Simulation summary

formula & space group & theory & result & measured \\
\hline
orthorhombic FeCmO3 & Pnma & r2SCAN+U & average volume per atom 11.8 Å3/atom & - \\
tetragonal RuRh2Pd5 & P4/mmm & PBE & calculated energy gap 0.00 eV & - \\
L21 Cu2MnIn & - & r2SCAN & D_calc 8.39 g cm⁻³; energy of cohesion 3.41 eV per atom; DOS at E_F 0.34 per eV per atom & density 8.24 g/cm³ (Heusler) \\
cubic TiFeCo2 & Pm-3m & r2SCAN & average volume per atom 12.4 Å3/atom & - \\
AgCrS2 & C2/m & PBE & average volume per atom 19.5 Å3/atom & AgCrS2 (R3m): volume 17.93 Å³/atom (4 K, diffraction) \\
hexagonal LaI3 & P-62m & r2SCAN & D_calc 3.41 g cm⁻³; energy relative to the most stable decomposition products 23 meV/atom; energy of cohesion 3.68 eV per atom & LaI3 (Cmcm): density 5.63 g/cm³, cohesive energy 3.67 eV per atom (heats of formation) \\
delafossite LaCuO2 & R-3m & DD-r2SCANH with spin-orbit coupling & calculated energy gap 4.47 eV & - \\
monoclinic FeAlO2(OH)2 & Cc & r2SCAN+U & D_calc 4.01 g cm⁻³ & - \\
trigonal K2Li3In3O7 & P31m & r2SCAN & net magnetization 0.00 μB/atom & - \\
monoclinic AgAl2Cl7 & C2 & r2SCAN+rVV10 & D_calc 2.63 g cm⁻³; energy relative to the most stable decomposition products 33 meV/atom; energy of cohesion 3.57 eV per atom & - \\
cubic UON & F-43m & HSE06 & calculated energy gap 1.20 eV & - \\
tetragonal LuHO & P4/nmm & HSE06 & calculated minimum direct band gap 4.36 eV; D_calc 8.25 g cm⁻³; energy relative to the most stable decomposition products 132 meV/atom & - \\
orthorhombic PbIBr & Pnma & r2SCAN+rVV10 & D_calc 7.00 g cm⁻³; energy relative to the most stable decomposition products 6 meV/atom; energy of cohesion 2.90 eV per atom & - \\
rhombohedral LiMnF3 & R3c & r2SCAN & D_calc 3.62 g cm⁻³; energy relative to the most stable decomposition products 16 meV/atom; energy of cohesion 4.48 eV per atom & - \\
Sc2MnCo4Al & R-3m & r2SCAN & D_calc 6.31 g cm⁻³; energy of cohesion 4.52 eV per atom; DOS at E_F 0.333 per eV per atom & - \\
orthorhombic Cu2SiS3 & Cmc21 & HSE06 & net magnetization 0.00 μB/atom & - \\
KCu3Se2 & P-3m1 & r2SCAN & ion-clamped dielectric constant (r²SCAN) 5.66 & - \\
orthorhombic MnF2 & Pmn21 & r2SCAN+U & heat of formation -2.94 eV per atom & MnF2 (P42/mnm): formation enthalpy -190 kcal/mol (298 K) \\
trigonal LiLu2PS2 & P-3m1 & HSE06 & calculated minimum direct band gap 2.36 eV & - \\
orthorhombic TaW2ReB4 & Pmm2 & r2SCAN & bulk modulus B_0 343 GPa & - \\
orthorhombic BaPdS2 & Cmcm & PBE & heat of formation -1.26 eV per atom & - \\
VPO4 & Pmn21 & r2SCAN+rVV10 & largest atomic magnetic moment 1.56 μB; net magnetization 0.38 T; ferromagnetic stabilization energy relative to the lowest competing magnetic order 2 meV per magnetic atom & VPO4 (Cmcm): ordered moment 0.8 μB (for V, at 2 K, by neutron diffraction, on a powder) \\
orthorhombic Pb2CuF6 & Cmce & r2SCAN & calculated energy gap 1.37 eV & - \\
tetragonal CsFeCl4 & I41/a & PBE & D_calc 2.48 g cm⁻³; energy relative to the most stable decomposition products 12 meV/atom; energy of cohesion 3.21 eV per atom & CsFeCl4 (BaSO4 type, Pnma): density 2.74 g/cm³ (single crystal) \\
LiRuO2F2 & I41md & r2SCAN & calculated energy gap 0.35 eV & - \\
Li2B2S5 & Cmcm & DD-r2SCANH & energy by which the lowest direct gap exceeds the band gap with the DD-r2SCANH functional 0.08 eV & - \\
monoclinic RuMoCl6 & C2 & r2SCAN+U+rVV10 & heat of formation -1.01 eV per atom & - \\
monoclinic Ca2Ge2F & C2/m & r2SCAN & net magnetization 0.00 μB/atom & - \\
orthorhombic PtTeCl & Pnma & HSEsol & calculated energy gap 1.05 eV & - \\
monoclinic FeAl3O6 & Pc & r2SCAN+U & calculated minimum direct band gap 2.99 eV & - \\
Pa3NbS4 & Pm-3m & r2SCAN & shear modulus of elasticity 52 GPa; E-modulus 139 GPa & - \\
orthorhombic Mg5Ga2 & Ibam & PBE & net magnetization 0.00 μB/atom & - \\